First-principles data

With r2SCAN+D4, we obtain for chlorargyrite (silver chloride) a G_iso of 8.55 GPa, a polycrystalline Young's modulus E of 24.3 GPa, a polycrystalline Poisson's ratio ν of 0.424, an elastic stiffness c11 of 76.4 GPa, an elastic stiffness c12 of 41.8 GPa and an elastic stiffness c13 of 41.8 GPa. In the lab, it shows a shear modulus of 7.94 GPa (rock salt, 295 K, Hill average of single-crystal elastic constants, ultrasonic pulse), a Young's modulus of 20 GPa, a Poisson's ratio of 0.41 (cerargyrite), a C11 of 60 GPa (single crystal, 298 K) and a C12 of 36.2 GPa (NaCl type, single crystal, 298 K).
With r2SCAN+U, we obtain for gadolinium iron borate in R32, no. 155 a G_iso of 58.9 GPa, a polycrystalline Young's modulus E of 159 GPa, a polycrystalline Poisson's ratio ν of 0.353, an elastic stiffness c11 of 337 GPa, an elastic stiffness c12 of 188 GPa and an elastic stiffness c13 of 111 GPa.
Calculations on orthorhombic nickel monosilicide in Pnma, no. 62 with PBE0 yield a G_iso of 95.0 GPa, a polycrystalline Young's modulus E of 244 GPa, a polycrystalline Poisson's ratio ν of 0.283, an elastic stiffness c11 of 306 GPa, an elastic stiffness c12 of 178 GPa and an elastic stiffness c13 of 89.8 GPa. Experimentally, NiSi (Pnma) has a Young's modulus of 132 GPa (average in polycrystalline thin film).
Calculations on Cr2O3 in R-3c with r2SCAN meta-GGA yield a G_iso of 118 GPa, a polycrystalline Young's modulus E of 303 GPa, a polycrystalline Poisson's ratio ν of 0.284, an elastic stiffness c11 of 366 GPa, an elastic stiffness c12 of 151 GPa and an elastic stiffness c13 of 179 GPa. Experiment gives it a shear modulus of 123.2 GPa (eskolaite, single crystal, 298 K, isotropic average), a Young's modulus of 276 GPa (probably elevated), a Poisson's ratio of 0.276 (α-Al2O3 type (trigonal), single crystal, 293 K, Hill average, ultrasonic pulse), a C11 of 374 GPa (single crystal), a C12 of 148 GPa (eskolaite, 298 K) and a C13 of 175 GPa (single crystal).
With DFT (PBEsol), we obtain for layered perovskite distrontium ruthenate in I4/mmm, no. 139 a G_iso of 67.9 GPa, a polycrystalline Young's modulus E of 177 GPa, a polycrystalline Poisson's ratio ν of 0.306, an elastic stiffness c11 of 261 GPa, an elastic stiffness c12 of 148 GPa and an elastic stiffness c13 of 75.8 GPa. Experiment gives Sr2RuO4 (I4/mmm) a shear modulus of 66.8 GPa (a Voigt average, at room temperature, from the elastic constants, on a single crystal), a C11 of 235 GPa (single crystal, 4 K, pulse-echo ultrasound), a C12 of 106 GPa (single crystal, 300 K, resonant ultrasound spectroscopy) and a C13 of 85 GPa (tetragonal layered perovskite, single crystal, 4 K, resonant ultrasound spectroscopy).
Calculations on rhodochrosite (manganese carbonate) in R3̄c, no. 167 with r2SCAN+D4 yield a G_iso of 47.8 GPa, a polycrystalline Young's modulus E of 126 GPa, a polycrystalline Poisson's ratio ν of 0.314, an elastic stiffness c11 of 220 GPa, an elastic stiffness c12 of 93.7 GPa and an elastic stiffness c13 of 75.8 GPa. Experiment gives it a C11 of 224 GPa (Brillouin scattering), a C12 of 93 GPa (Brillouin scattering) and a C13 of 76 GPa (Brillouin scattering).
Calculations on TmZn in Pm-3m with rVV10 yield a G_iso of 33.5 GPa, a polycrystalline Young's modulus E of 85.9 GPa, a polycrystalline Poisson's ratio ν of 0.284, an elastic stiffness c11 of 94.4 GPa, an elastic stiffness c12 of 52.3 GPa and an elastic stiffness c13 of 52.3 GPa. When TmZn (Pm-3m) is measured, the shear modulus is 38.1 GPa (single crystal, 300 K, Hill average of measured single-crystal elastic constants), the Young's modulus is 97 GPa (single crystal, 300 K, Hill average of measured single-crystal elastic constants), the Poisson's ratio is 0.27 (single crystal, 300 K, Hill average of measured single-crystal elastic constants), the C11 is 103.03 GPa (300 K) and the C12 is 55.2 GPa (at 300 K).
With r2SCAN+D4, we obtain for cubic thallium cadmium sulfate a G_iso of 22.0 GPa, a polycrystalline Young's modulus E of 54.1 GPa, a polycrystalline Poisson's ratio ν of 0.229, an elastic stiffness c11 of 64.7 GPa, an elastic stiffness c12 of 17.4 GPa and an elastic stiffness c13 of 17.4 GPa. In experiments on Tl2Cd2(SO4)3 (P213), the C11 is 78 GPa (I (cubic), single crystal, Brillouin scattering) and the C12 is 30.6 GPa (I (cubic), single crystal, Brillouin scattering).